{"formula": "Zr8Fe3Sb", "sg": "P422, #89", "xc": "GGA-PBE", "maximum atomic magnetic moment μ_max [μB]": 2.01, "magnetic polarization J [T]": 0.00, "absolute spin polarisation at the Fermi level [%]": 0.0, "energy by which FM order is favored over the best competing order [meV per magnetic atom]": -15}
{"formula": "Th2MnSi2", "sg": "P4/mbm", "xc": "r²SCAN", "maximum atomic magnetic moment μ_max [μB]": 4.07, "magnetic polarization J [T]": 0.00, "absolute spin polarisation at the Fermi level [%]": 0.0, "energy by which FM order is favored over the best competing order [meV per magnetic atom]": -36}
{"formula": "Ba3Mn4Ni2P6", "sg": "Fmmm, #69", "xc": "r²SCAN", "maximum atomic magnetic moment μ_max [μB]": 3.38, "magnetic polarization J [T]": 0.00, "absolute spin polarisation at the Fermi level [%]": 0.0, "energy by which FM order is favored over the best competing order [meV per magnetic atom]": -222}
{"formula": "MnRuIr", "sg": "P4/mmm", "xc": "r²SCAN", "maximum atomic magnetic moment μ_max [μB]": 3.47, "magnetic polarization J [T]": 0.00, "absolute spin polarisation at the Fermi level [%]": 0.0, "energy by which FM order is favored over the best competing order [meV per magnetic atom]": -361}
{"formula": "AlU3O6(OH)6", "sg": "R-3, #148", "xc": "r2SCAN+U", "remark": "the magnetic order is undecided", "maximum atomic magnetic moment μ_max [μB]": 0.85, "magnetic polarization J [T]": 0.00, "energy by which FM order is favored over the best competing order [meV per magnetic atom]": -7}
{"formula": "FeBr3", "sg": "R-3", "xc": "GGA-PBE", "maximum atomic magnetic moment μ_max [μB]": 3.68, "magnetic polarization J [T]": 0.00, "energy by which FM order is favored over the best competing order [meV per magnetic atom]": -46, "experiment": "ordered moment 4.9 μB (single crystal, for Fe, 4.8 K, single-crystal neutron diffraction)"}
{"formula": "FeOsO4", "sg": "Pnc2, #30", "xc": "r2SCAN+U", "maximum atomic magnetic moment μ_max [μB]": 3.84, "magnetic polarization J [T]": 0.00, "energy by which FM order is favored over the best competing order [meV per magnetic atom]": -89.8}
{"formula": "Fe2Mo3O12", "sg": "Pm, #6", "xc": "r2SCAN+U", "maximum atomic magnetic moment μ_max [μB]": 4.01, "magnetic polarization J [T]": 0.00, "energy by which FM order is favored over the best competing order [meV per magnetic atom]": -4, "experiment": "Fe2Mo3O12 (P21/c): ordered moment 4.34 μB (for Fe, neutron diffraction)"}
{"formula": "LiNiF4", "sg": "I41md, #109", "xc": "r2SCAN+U", "maximum atomic magnetic moment μ_max [μB]": 0.98, "magnetic polarization J [T]": 0.19, "energy by which FM order is favored over the best competing order [meV per magnetic atom]": 4}
{"formula": "RbFe4S5", "sg": "C2/m, #12", "xc": "r²SCAN", "maximum atomic magnetic moment μ_max [μB]": 3.12, "magnetic polarization J [T]": 0.00, "energy by which FM order is favored over the best competing order [meV per magnetic atom]": -384}
{"formula": "KGd(CO3)2", "sg": "C2/c, #15", "xc": "r²SCAN", "remark": "the magnetic order is undecided", "maximum atomic magnetic moment μ_max [μB]": 6.87, "magnetic polarization J [T]": 0.00, "energy by which FM order is favored over the best competing order [meV per magnetic atom]": 0.0}
{"formula": "hexagonal K2CrF6", "xc": "r2SCAN+rVV10", "remark": "the magnetic order is undecided", "maximum atomic magnetic moment μ_max [μB]": 1.60, "magnetic polarization J [T]": 0.19, "energy by which FM order is favored over the best competing order [meV per magnetic atom]": 0.0}
{"formula": "tetragonal EuTiO3", "xc": "r²SCAN", "maximum atomic magnetic moment μ_max [μB]": 6.59, "magnetic polarization J [T]": 0.00, "absolute spin polarisation at the Fermi level [%]": 0.0, "energy by which FM order is favored over the best competing order [meV per magnetic atom]": -5, "experiment": "saturation moment per atom 1.386 μB (powder, in a saturating field, 1.3 K, saturation magnetisation above 1.4 T)"}
{"formula": "Pb2TiReO6", "sg": "Imma, #74", "xc": "r2SCAN+U", "maximum atomic magnetic moment μ_max [μB]": 0.86, "magnetic polarization J [T]": 0.16, "absolute spin polarisation at the Fermi level [%]": 81, "energy by which FM order is favored over the best competing order [meV per magnetic atom]": 22}
{"formula": "GdMg6Ag", "sg": "Fm-3m, #225", "xc": "r²SCAN", "maximum atomic magnetic moment μ_max [μB]": 7.83, "magnetic polarization J [T]": 0.62, "absolute spin polarisation at the Fermi level [%]": 31, "energy by which FM order is favored over the best competing order [meV per magnetic atom]": 242}
{"formula": "NiVO3", "sg": "Cmcm, #63", "xc": "r2SCAN+U", "maximum atomic magnetic moment μ_max [μB]": 1.65, "magnetic polarization J [T]": 0.00, "energy by which FM order is favored over the best competing order [meV per magnetic atom]": -6}